Calculated properties

compound, symmetry, functional, result, lab value
LuScO2BrCl, Pmm2, SevenNet-l3i5+D3(BJ) (machine-learned potential), shear modulus (VRH average) 16.84 GPa; Young's modulus E in the Hill approximation 43.36 GPa; Poisson's ratio (Voigt–Reuss–Hill average) 0.287, -
strontium zirconium vanadium oxide (SrZrV2O8), P-3m1, PET-MAD-S 1.6 (machine-learned potential), shear modulus (VRH average) 28.40 GPa; Young's modulus E in the Hill approximation 75.64 GPa; elastic stiffness constant C11 132.3 GPa; elastic stiffness constant C12 70.15 GPa; elastic stiffness constant C13 42.40 GPa; elastic stiffness constant C33 110.2 GPa, -
AgHg2InS4, Cm, GGA-PBEsol, shear modulus (VRH average) 15.52 GPa; Young's modulus E in the Hill approximation 42.71 GPa; Poisson's ratio (Voigt–Reuss–Hill average) 0.376; polycrystalline longitudinal elastic wave velocity vl 3.509 km s⁻¹; shear sound speed (polycrystalline) 1.564 km s⁻¹; θD from elastic constants 180.7 K, -
cesium potassium fluoride (CsK2F3), P-3m1, GGA-PBEsol, shear modulus (VRH average) 15.33 GPa; Young's modulus E in the Hill approximation 39.32 GPa; elastic stiffness constant C11 49.12 GPa; elastic stiffness constant C12 18.71 GPa; elastic stiffness constant C13 22.49 GPa, -
YLuCu2Te4, P2/m, PET-OMat-S (machine-learned potential), shear modulus (VRH average) 20.04 GPa; Young's modulus E in the Hill approximation 51.59 GPa; Poisson's ratio (Voigt–Reuss–Hill average) 0.287; polycrystalline longitudinal elastic wave velocity vl 3.169 km s⁻¹; shear sound speed (polycrystalline) 1.732 km s⁻¹; θD from elastic constants 189.3 K, -
Al4PAs2Sb, P-4m2, PET-OMat-S (machine-learned potential), shear modulus (VRH average) 36.77 GPa; Young's modulus E in the Hill approximation 92.79 GPa; elastic stiffness constant C11 120.3 GPa; elastic stiffness constant C12 26.56 GPa; elastic stiffness constant C13 48.27 GPa; elastic stiffness constant C33 97.31 GPa, -
Pd-Au-Al-In compound Pd8Au2AlIn, P-1, MACE-MPA-0 (machine-learned potential), shear modulus (VRH average) 37.63 GPa; Young's modulus E in the Hill approximation 103.8 GPa; highest Γ-point phonon frequency of the simulation cell 192.9 cm⁻¹; formation energy referenced to the C2/m phases of Pd4AuIn and Pd4AuAl 5.791 meV/atom; Poisson's ratio (Voigt–Reuss–Hill average) 0.380; polycrystalline longitudinal elastic wave velocity vl 4.029 km s⁻¹, -
AlPd2Ga, Cmcm, PET-OMat-S (machine-learned potential), shear modulus (VRH average) 36.92 GPa; Young's modulus E in the Hill approximation 101.7 GPa; Poisson's ratio (Voigt–Reuss–Hill average) 0.377; polycrystalline longitudinal elastic wave velocity vl 4.639 km s⁻¹; shear sound speed (polycrystalline) 2.063 km s⁻¹; θD from elastic constants 282.2 K, -
K2HfF4Br2, C2/m, GGA-PBEsol, shear modulus (VRH average) 5.60 GPa; Young's modulus E in the Hill approximation 15.01 GPa; highest Γ-point phonon frequency of the simulation cell 579.6 cm⁻¹; Poisson's ratio (Voigt–Reuss–Hill average) 0.341; polycrystalline longitudinal elastic wave velocity vl 2.608 km s⁻¹; shear sound speed (polycrystalline) 1.281 km s⁻¹, -
Rb2K2BeP2, R3m, PET-OMat-S (machine-learned potential), shear modulus (VRH average) 7.64 GPa; Young's modulus E in the Hill approximation 19.75 GPa; highest Γ-point phonon frequency of the simulation cell 841.1 cm⁻¹; formation energy referenced to the R-3m phases of Rb4BeP2 and K4BeP2 6.247 meV/atom; Poisson's ratio (Voigt–Reuss–Hill average) 0.293; polycrystalline longitudinal elastic wave velocity vl 3.463 km s⁻¹, -
NaAlP2Se6, C2, PET-MAD-S 1.6+D3(BJ) (machine-learned potential), shear modulus (VRH average) 15.69 GPa; Young's modulus E in the Hill approximation 39.47 GPa; Poisson's ratio (Voigt–Reuss–Hill average) 0.258, -
CdZn2SSe2, Cm, Stillinger-Weber (force field), shear modulus (VRH average) 33.41 GPa; Young's modulus E in the Hill approximation 86.49 GPa; Poisson's ratio (Voigt–Reuss–Hill average) 0.294; polycrystalline longitudinal elastic wave velocity vl 4.726 km s⁻¹; shear sound speed (polycrystalline) 2.551 km s⁻¹; θD from elastic constants 296.6 K, -
Na2InBiIBr5, P1, PET-OMat-S (machine-learned potential), shear modulus (VRH average) 4.89 GPa; Young's modulus E in the Hill approximation 13.16 GPa; Poisson's ratio (Voigt–Reuss–Hill average) 0.347; polycrystalline longitudinal elastic wave velocity vl 2.274 km s⁻¹; shear sound speed (polycrystalline) 1.100 km s⁻¹; θD from elastic constants 110.6 K, -
Hg4TeSe3, P-43m, Stillinger-Weber (force field), shear modulus (VRH average) 17.40 GPa; Young's modulus E in the Hill approximation 46.68 GPa; highest Γ-point phonon frequency of the simulation cell 210.7 cm⁻¹; formation energy referenced to the F-43m phases of HgTe and HgSe 6.603 meV/atom; Poisson's ratio (Voigt–Reuss–Hill average) 0.341; polycrystalline longitudinal elastic wave velocity vl 2.965 km s⁻¹, -
Cs2ZrCl4Br2, C2/m, vdW-DF2, shear modulus (VRH average) 7.33 GPa; Young's modulus E in the Hill approximation 19.14 GPa; Poisson's ratio (Voigt–Reuss–Hill average) 0.306; polycrystalline longitudinal elastic wave velocity vl 2.718 km s⁻¹; shear sound speed (polycrystalline) 1.436 km s⁻¹, -
Cs3WO3F3, R3, GGA-PBEsol, shear modulus (VRH average) 9.20 GPa; Young's modulus E in the Hill approximation 25.13 GPa; elastic stiffness constant C11 45.18 GPa; elastic stiffness constant C12 30.00 GPa; elastic stiffness constant C13 25.22 GPa; elastic stiffness constant C33 33.99 GPa, -
Pt-Mg-In compound Pt4Mg3In5, P-43m, PET-OMat-S (machine-learned potential), shear modulus (VRH average) 13.70 GPa; Young's modulus E in the Hill approximation 38.93 GPa; highest Γ-point phonon frequency of the simulation cell 217.6 cm⁻¹; formation energy referenced to the Fm-3m phases of PtIn2 and PtMg2 -28.94 meV/atom; Poisson's ratio (Voigt–Reuss–Hill average) 0.421; polycrystalline longitudinal elastic wave velocity vl 3.335 km s⁻¹, -
Ag2GeTe3, Cmc21, GGA-PBEsol, shear modulus (VRH average) 14.45 GPa; Young's modulus E in the Hill approximation 39.36 GPa; highest Γ-point phonon frequency of the simulation cell 227.8 cm⁻¹; Poisson's ratio (Voigt–Reuss–Hill average) 0.362; polycrystalline longitudinal elastic wave velocity vl 3.301 km s⁻¹; shear sound speed (polycrystalline) 1.535 km s⁻¹, -
InGaAl2Sb3As, Cm, MACE-MPA-0 (machine-learned potential), shear modulus (VRH average) 20.25 GPa; Young's modulus E in the Hill approximation 53.34 GPa; highest Γ-point phonon frequency of the simulation cell 209.5 cm⁻¹; Poisson's ratio (Voigt–Reuss–Hill average) 0.317; polycrystalline longitudinal elastic wave velocity vl 3.569 km s⁻¹; shear sound speed (polycrystalline) 1.848 km s⁻¹, -
Pt-Ag compound Pt5Ag, Cmmm, EAM (force field), shear modulus (VRH average) 63.75 GPa; Young's modulus E in the Hill approximation 177.0 GPa; Poisson's ratio (Voigt–Reuss–Hill average) 0.389; polycrystalline longitudinal elastic wave velocity vl 4.191 km s⁻¹; shear sound speed (polycrystalline) 1.789 km s⁻¹; θD from elastic constants 243.8 K, -
Al2InGaPSb3, Amm2, GGA-PBEsol, shear modulus (VRH average) 26.46 GPa; Young's modulus E in the Hill approximation 68.01 GPa; highest Γ-point phonon frequency of the simulation cell 355.5 cm⁻¹; formation energy referenced to the Amm2 phases of In3GaPSb3 and Al3GaPSb3 17.65 meV/atom; Poisson's ratio (Voigt–Reuss–Hill average) 0.285; empirical Vickers hardness estimate 3.995 GPa, -
tantalum titanium silicide (TaTiSi), Fmmm, PET-OMat-S (machine-learned potential), shear modulus (VRH average) 99.44 GPa; Young's modulus E in the Hill approximation 250.1 GPa; Poisson's ratio (Voigt–Reuss–Hill average) 0.258; polycrystalline longitudinal elastic wave velocity vl 5.838 km s⁻¹; shear sound speed (polycrystalline) 3.336 km s⁻¹; θD from elastic constants 438.8 K, -
beta-Lu2Si2O7, -, GGA-PBEsol, shear modulus (VRH average) 65.49 GPa; Young's modulus E in the Hill approximation 172.0 GPa; highest Γ-point phonon frequency of the simulation cell 1088 cm⁻¹; Poisson's ratio (Voigt–Reuss–Hill average) 0.313; polycrystalline longitudinal elastic wave velocity vl 6.220 km s⁻¹; shear sound speed (polycrystalline) 3.243 km s⁻¹, Young's modulus 178 GPa
Ti-Pt-Zn compound Ti4PtZn, Cmmm, PET-OMAD-S (machine-learned potential), shear modulus (VRH average) 55.92 GPa; Young's modulus E in the Hill approximation 147.4 GPa; Poisson's ratio (Voigt–Reuss–Hill average) 0.318; polycrystalline longitudinal elastic wave velocity vl 5.113 km s⁻¹; shear sound speed (polycrystalline) 2.641 km s⁻¹; θD from elastic constants 352.3 K, -